{"formula": "A-type praseodymium sesquioxide", "sg": "P-3m1", "xc": "optB88-vdW", "lattice parameter a [Å]": 3.896, "c lattice constant [Å]": 6.093, "experimental value": "a = 3.859, c = 6.008 Å (trigonal)"}
{"formula": "fcc copper", "xc": "revPBE", "lattice parameter a [Å]": 3.660, "experimental value": "a = 3.61 Å (cubic)"}
{"formula": "infinite-layer NiLaO2", "xc": "r2SCAN", "lattice parameter a [Å]": 3.955, "c lattice constant [Å]": 3.359, "experimental value": "a = 3.958, c = 3.363 Å (infinite-layer tetragonal, 300 K, powder XRD)"}
{"formula": "spinel CdCr2O4", "sg": "Fd-3m", "xc": "revTPSS", "lattice parameter a [Å]": 8.625, "experimental value": "a = 8.584 Å (spinel)"}